- CuPt-ordered GaAlAs2 in R3m, (11-20) surface, 6.1 Å film: DFT-HSE06 ionisation energy 5.6 eV
- tin(IV) sulfide (SnS2), freestanding sheet: DFT-PBE ionisation energy 6.8 eV
- (010)-oriented Sr2CN2Cl2 surface in C2/m, monoclinic, 4.2-Å-thick slab: r2SCAN+D4 ionisation energy 5.4 eV
- orthorhombic germanium monoselenide, freestanding sheet, layer number N = 1: rev-vdW-DF2 ionisation energy 4.7 eV; vs measured: GeSe (orthorhombic (GeS-type, Pnma)): ionisation energy 5.47 eV (photoemission)
- (11-20)-oriented CdHgS2 surface in P3m1, trigonal, 6.3-Å-thick slab: HSE06@PBE ionisation energy 6.6 eV
- tetragonal LaOCl in P4/nmm, (100) surface, 4.1 Å film: DFT-PBEsol ionisation energy 7.0 eV
- (110)-oriented chalcopyrite cadmium tin arsenide surface in I-42d, tetragonal, 4.3-Å-thick slab: DFT-PBEsol ionisation energy 5.3 eV
- Hf2ZrS6, freestanding sheet: DFT-PBEsol ionisation energy 6.3 eV